Calculated properties

formula, symmetry, method, result, experiment
C5H9AuBr3N, Pnma, r2SCAN+rVV10, volume per atom 14.0 Å³ per atom, "volume 14.95 Å³/atom (143 K, diffraction)"
NaAlP, C2/m, r2SCAN, n(Al 3p) per atom summed over filled states 1.9; n(P 3p) per atom summed over filled states 4.2; band center ε_3p − E_VBM of occupied P states -3.15 eV, -
tetragonal MnSr4As4, "P42/nmc, No. 137", r2SCAN+rVV10, "n(Mn 3d) per atom summed over filled states 5.6; manganese 3d band centre (filled states only, Fermi level at zero) -2.84 eV; n(As 4s) per atom summed over filled states 1.8; arsenic 4s band centre (filled states only, Fermi level at zero) -9.78 eV; n(As 4p) per atom summed over filled states 4.6; arsenic 4p band centre (filled states only, Fermi level at zero) -1.55 eV", -
monoclinic TaGa11La6O28, "C2, No. 5", r2SCAN with spin–orbit coupling, spin-splitting energy ΔE (VB) 26 meV; energy separation of the spin-split conduction bands 0.00 meV, -
Zr4AuAs, P4/mcc, r2SCAN, magnitude of the As quadrupole coupling constant 132 MHz; As NQR frequency ν_NQR (highest line) 66.1 MHz, -
tetragonal HfScGe, "P4/nmm, No. 129", r2SCAN, imaginary part of the interband dielectric function at 0.5 eV 38; imaginary part of the interband dielectric function at 0.75 eV 31; imaginary part of the interband dielectric function at 1 eV 22; imaginary part of the interband dielectric function at 1.25 eV 19; imaginary part of the interband dielectric function at 1.5 eV 20; imaginary part of the interband dielectric function at 2 eV 21, -
orthorhombic GaCa2Ba, "Cmcm, No. 63", r2SCAN, fractional change in magnetic moment per fractional change in volume -0.13; bulk modulus −V(∂P/∂V) 20.2 GPa, -
monoclinic BaCeP2O8, "C2/c, No. 15", r2SCAN, hull distance 0.0 meV per atom; atomisation energy per atom 6.03 eV atom⁻¹; ρ 4.90 g/cm^3, -